Simulation summary

According to DFT-r2SCAN, MgSi2 (space group R-3m) has a volume per atom of 19.2 A^3/atom.
According to EAM (force field), TaFePtPd (space group I-4m2) (remark: doubtful: it relaxed to a cell whose proportions differ from the given one's by over 8%) has a volume per atom of 14.6 A^3/atom.
According to DFT-PBEsol, CsKRbLaI6 (space group R3) has a volume per atom of 52.5 A^3/atom.
According to DFT-PBEsol, BeHgZn2S4 (space group R3m) (+0.75% uniaxial strain along [1-100]) has a volume per atom of 19.3 A^3/atom.
According to rev-vdW-DF2, SnPtS4 (space group P-3m1) has a volume per atom of 20.8 A^3/atom.
According to DFT-PBEsol, Mg3AsCl3 (space group Pm-3m) has a volume per atom of 20.8 A^3/atom.
According to BEEF-vdW, La5Au (space group P4/mmm) has a volume per atom of 34.2 A^3/atom.
At the DFT-HSE06 level, ScHfAl (space group P4/nmm) shows a volume per atom of 22.2 A^3/atom.
At the DFT-r2SCAN level, Mn2FeAl3 (space group P4/mmm) (remark: doubtful: it relaxed to a cell whose proportions differ from the given one's by over 8%) shows a volume per atom of 12.9 A^3/atom.
At the PET-OMat-S (machine-learned potential) level, BaSrZnAl (space group R3m) shows a volume per atom of 38.1 A^3/atom.
According to r²SCAN+rVV10, Ti3W (space group Cmcm) has a volume per atom of 16.4 A^3/atom.
At the DFT-PBEsol level, PbHfO3 (space group R3m) shows a volume per atom of 14.2 A^3/atom. Experiment gives PbHfO3 (Pbam) a volume of 14.10 Å³/atom (100 K, diffraction).
According to r²SCAN+D3(BJ), BaPtZn (space group P63/mmc) has a volume per atom of 25.5 A^3/atom.
According to DFT-r2SCAN, Sr2GeO4 (space group Ama2) (-2% biaxial strain in the (010) plane) has a volume per atom of 15.4 A^3/atom.
According to MACE-MPA-0 (machine-learned potential), Ba2IrH5 (space group I4mm) has a volume per atom of 16.8 A^3/atom.
At the DFT-r2SCAN level, Be2Zn3SSe4 (space group R3m) (at 2 GPa) shows a volume per atom of 19.4 A^3/atom.
According to DFT (LDA), RuIr7 (space group Fm-3m) has a volume per atom of 13.7 A^3/atom.
According to DFT-r2SCAN, Sr6AlFeO2 (space group Fm-3m) (-0.5% uniaxial strain along [111]) (remark: doubtful: the cell isn't fully relaxed) has a volume per atom of 27.5 A^3/atom.
According to rev-vdW-DF2, AgB (space group R-3m) has a volume per atom of 12.4 A^3/atom.
According to DFT-HSE06, Mg5S4Te (space group R3m) has a volume per atom of 24.6 A^3/atom.
According to PET-OMat-S (machine-learned potential), HfWCu4 (space group F-43m) has a volume per atom of 13.9 A^3/atom.
At the PBEsol0 level, SrCaSn (space group F-43m) shows a volume per atom of 38.3 A^3/atom. In the lab, SrCaSn (Pnma) shows a volume of 35.12 Å³/atom (diffraction).
At the MACE-MPA-0 (machine-learned potential) level, CoAuIn3 (space group P3m1) shows a volume per atom of 20.1 A^3/atom.
At the HISS level, Li2BeSiTe4 (space group I-4) shows a volume per atom of 27.1 A^3/atom.
According to MACE-MPA-0+D3(BJ) (machine-learned potential), MgAlGaO4 (space group Imma) has a volume per atom of 10.0 A^3/atom.
At the SevenNet-0 (machine-learned potential) level, KAgAl2S4 (space group I-42m) shows a volume per atom of 24.3 A^3/atom.
At the DFT-PBEsol level, Cd2Si2AsSb3 (space group C2) shows a volume per atom of 28.1 A^3/atom.
According to optB88-vdW, Lu2ScInO (space group P4/mmm) has a volume per atom of 19.2 A^3/atom.
According to DFT-r2SCAN, Pb3CdSe2Te2 (space group R3m) has a volume per atom of 30.3 A^3/atom.
At the PBE0 level, MgHfIrAl (space group F-43m) shows a volume per atom of 16.2 A^3/atom.
According to DFT-PBEsol, GeSi3C3Sn (space group Cm) has a volume per atom of 13.8 A^3/atom.
At the DFT (LDA) level, PbSiO3 (space group Pm-3m) shows a volume per atom of 9.9 A^3/atom. In the lab, PbSiO3 (P2/c) shows a volume of 14.93 Å³/atom (diffraction).